In5P2AsSb2 [Cm, No. 8], substitutional oxygen impurity at the phosphorus site (O_P), 1 of 6 replaced | DFT (r2SCAN) | substitution energy: -0.59 eV
cesium strontium bromide (CsSrBr3) [R-3, No. 148], (11-20) surface plane, 8.1 Å thick | sX-LDA | theoretical smallest direct gap: 4.889 eV
Ba3NbTi2O9 [P-3m1, No. 164], neutral niobium-on-titanium antisite (Nb_Ti), supercell of 30 atoms | DFT (PBEsol) | density of states within about 0.4 eV of the Fermi level: 0.212 states/eV per atom
In4HgSeTe2 [P2/m, No. 10], substitutional antimony impurity at the mercury site (Sb_Hg), 1 of 4 replaced | DFT (r2SCAN) | density of states within about 0.4 eV of the Fermi level: 0.344 states/eV per atom
Sc3BiTe2 [I4/mmm, No. 139] | HSEsol | theoretical band gap: 0.00 eV
TaRhCoZn [F-43m, No. 216] | DFT (r2SCAN) (remark: doubtful: it includes the strain energy of another functional's geometry) | formation energy: -0.39 eV/atom
LaRu2Sb2 [I4/mmm] | DFT (PBEsol) | elastic constant C33: 179.1 GPa | elastic constant C44: 54.10 GPa | Poisson's ratio (Hill average): 0.305 | longitudinal speed of sound in a polycrystal: 4.649 km/s | transverse speed of sound in a polycrystal: 2.464 km/s | elastic Debye temperature: 295.2 K
CaScZnGa, (110)-oriented slab, approx. thickness 7 Å, Ba instead of the outermost Ca | hybrid DFT (HSE06) | work function: 2.40 eV
TiCoGa2, (001)-oriented slab, about 9 Å thick, orientation given in the ordered crystal's axes, with indium in place of the outermost gallium | DFT (LDA) | density of states within about 0.2 eV of the Fermi level: 0.516 states/eV per atom
BaFe2Si2 [I4/mmm, No. 139] | HISS | density of states within about 0.2 eV of the Fermi level: 0.395 states/eV per atom
Cs6BiSbTe6 [R3m, No. 160] | TASK | electron effective mass: 0.65 m_e
Sr3Zn6Al3Si2Ge [C2] | vdW-DF2 | density of states within about 0.4 eV of the Fermi level: 0.235 states/eV per atom
BaAu [Pnma, No. 62] | DFT (r2SCAN) | lattice constant a: 8.384 Å | lattice constant b: 4.976 Å | lattice constant c: 6.425 Å [experiment: a = 8.331, b = 4.931, c = 6.393 Å (diffraction, on the paper's own axes)]
Ru2Al3 [I4/mmm, No. 139], substitutional platinum impurity at the aluminum site (Pt_Al) (next to 6 Al and 8 Ru), 6.67% Pt-doped | DFT (r2SCAN) | lattice constant a: 3.089 Å | lattice constant c: 14.29 Å | mean distance from the doped site to its 14 nearest neighbours: 2.802 Å | change in volume per atom: 0.839 %
Cd2Hg2ZnS5 [I-4m2], As substituting for S (next to 2 Hg and 2 Zn), 4% As | DFT (r2SCAN) | lattice constant a: 4.076 Å | lattice constant c: 29.44 Å | mean distance from the doped site to its 4 nearest neighbours: 2.480 Å | change in volume per atom: 0.419 %
CsBr2 [I4/mmm, No. 139], (110) surface plane, 6.9 Å thick | hybrid DFT (HSE06) | ionization potential: 6.30 eV